GeHg2O4 (Fddd), isolated sheet, 1 layer by HSE06@PBE → calculated smallest direct gap 4.348 eV
(100) ordered In0.25Ga0.25Al0.5N surface (I-4), 9.2 Å film by HSE06@PBE → calculated smallest direct gap 1.434 eV
ferroelectric LiNbO3 (R3c), (11-20) surface, 10.3 Å film by optB88-vdW → calculated smallest direct gap 3.164 eV [observed: bulk LiNbO3 (R3c): smallest direct gap 3.8 eV (single crystal, optical absorption)]
(100) Pb2SeSnTe2 surface (Imm2), 4.4 Å film by hybrid DFT (HSE06) → calculated smallest direct gap 1.491 eV
(110) ordered Ge0.5Si0.5O2 surface (I41md), 6.5 Å film by PBEsol+D3(BJ) → calculated smallest direct gap 2.911 eV
MgO6Ta2 (P42/mnm) by HSE06@PBE → calculated smallest direct gap 4.705 eV [observed: optical gap 4.28 eV (at an unstated temperature, from the absorption edge in transmission, on a single crystal)]
Sb2Se2Te (R3m) by HSE06@PBE (remark: doubtful: the step to a band edge, which was taken from another method's bands, may not hold here) → calculated smallest direct gap 0.216 eV
(001) β-I2Pt surface (P21/c), 6.8 Å film by DFT-PBEsol → calculated smallest direct gap 0.418 eV
(0001) phenacite-type Ge3N4 surface, 6.2 Å film by DFT-PBEsol → calculated smallest direct gap 1.009 eV
wurtzite AlN (P63mc) by HSE06@PBE → calculated smallest direct gap 5.391 eV [observed: band gap 6.0 eV (wurtzite, 300 K)]
PbO (Pmn21), sheet, 2 layers by DFT (LDA) → calculated smallest direct gap 2.009 eV [observed: bulk PbO (P4/nmm): smallest direct gap 2.84 eV (300 K, optical absorption)]
MgS (P63mc), (10-10) surface, 6.9 Å film by PBE0@PBE → calculated smallest direct gap 4.850 eV